We ran GGA-PBEsol on cubic ordered Ga0.25Al0.75N (No. 215) (10 GPa) and found that its calculated electronic band gap is 3.33 eV. Experimentally, Ga0.25Al0.75N (alloy, wurtzite, P63mc) has a band gap of 5.25 eV (film, 300 K, deep-UV photoluminescence).
We ran GW (G₀W₀@HSE06) on tetragonal CdMg4SSe4 (No. 119) and found that its calculated electronic band gap is 3.78 eV.
When orthorhombic ordered Zn0.5Cd0.5Se (No. 65) is calculated with HSE, the calculated electronic band gap is 1.90 eV. Experiment gives Zn0.5Cd0.5Se (alloy, F-43m) a band gap of 2.1 eV (experimental value quoted from Adachi's 2009 compilation).
When rhombohedral BGaP2 (No. 160) (+3% (0001) biaxial strain) is calculated with r2SCAN50, the calculated electronic band gap is 3.63 eV.
We ran HSE on trigonal H6IrPbRb (No. 156) (cell parameters taken from KPbIrH6) and found that its calculated electronic band gap is 2.86 eV.
We ran GW (G₀W₀@r2SCAN) on SrBr3 (P-1) and found that its calculated electronic band gap is 3.78 eV.
We ran GW (G₀W₀@HSE06) on tetragonal Cu2GeMgSe4 (No. 121) and found that its calculated electronic band gap is 1.28 eV.
We ran r2SCAN+rVV10 on trigonal ordered PtSi0.5Ge1.5 (No. 156) (cell parameters taken from Sn2SiGe3) and found that its calculated electronic band gap is 0.00 eV.
When 1T-TiTe2 (P-3m1) (+1.5% uniaxial strain along [1-100]) is calculated with HSE06+D3(BJ), the calculated electronic band gap is 0.00 eV. When unstrained TiTe2 (P-3m1) is measured, the band gap is 0 eV (metallic, no gap).
We ran HSEsol on orthorhombic ordered HgSe0.75S0.25 (No. 38) (1 GPa) and found that its calculated electronic band gap is 0.00 eV.
We ran GFN1-xTB (tight binding) on monoclinic ordered Mo0.5W0.5S3 (No. 12) and found that its calculated electronic band gap is 0.00 eV.
When trigonal Ga6In2SSe7 (No. 156) (+1% (0001) biaxial strain) is calculated with HSE06+D3(BJ), the calculated electronic band gap is 1.32 eV.